DFT results

In the lab, As2Se3 (P21/c) shows a volume of 25.62 Å³/atom (diffraction). Calculations on As2Se3 in P21/c with SevenNet-0+D3(BJ) (machine-learned potential) yield a V/N of 23.4 Å3/atom.
As measured, BAs (F-43m) has a smallest direct gap of 4.12 eV (298 K, ellipsometry). With DFT (PBEsol), we obtain for cubic BAs a calculated minimum direct band gap of 3.218 eV.